Computed values

With DFT-r2SCAN, we obtain for HfNiSi (No. 62) a volume of 14.4 Å³ per atom.
With DFT-r2SCAN, we obtain for the (001) surface plane of LaTi3VN5 (No. 59) a surface energy of 0.87 J/m².
With r2SCAN+rVV10, we obtain for RbTm5TeS7 (No. 8) a volume of 26.2 Å³ per atom.
Calculations on La3YSe6 (No. 148) with DFT-r2SCAN yield a density of 4.96 g/cm³, an energy above competing phases of 46 meV/atom and a cohesive energy of 5.38 eV/atom.
With r2SCAN+rVV10, we obtain for the (010) surface of Cu2HgSiTe3Se (Cm) a surface energy of 0.60 J/m².
Calculations on interstitial He in Rh4GeAs3 (Pm) with DFT-r2SCAN (remark: in a cell of 16 atoms) yield a binding energy of one added He atom of -2.59 eV and a volume that one added He atom takes up of 6.1 Å³.
With the study of adsorption in HSE06+D4 (starting from r2SCAN+rVV10's structures), we obtain for the (001) surface of KPdVO4 (C2/m) (slab: large) an adsorption energy of H by HSE06+D4 of 0.08 eV.
Calculations on Al4SnO8 (No. 12) with DFT-r2SCAN yield a net magnetic moment of 0.00 μB per atom.
In the lab, LaCuO2 (R-3m) shows a volume of 18.10 Å³/atom (diffraction). Calculations on LaCuO2 (P63/mmc) with DFT-r2SCAN yield a volume of 18.1 Å³ per atom.
With DFT (LDA), we obtain for the (113) surface of La2Pt5B2 (P4/mmm) a work function of 3.78 eV.
Calculations on Cs3Ga2BTe2S4 (No. 15) with r2SCAN+rVV10 yield a mean surface energy of the equilibrium shape of 0.21 J/m², a share of the equilibrium shape on its main form of face of 30 %, a flatness of the equilibrium shape of 1.11, an elongation of the equilibrium shape of 1.81, a sphericity of the equilibrium shape of 0.88 and a formation energy of a 5 nm particle of -0.951 eV per atom.
Calculations on CuIn17Sb6S36 (Pm) with HSEsol yield a calculated band gap of 0.79 eV.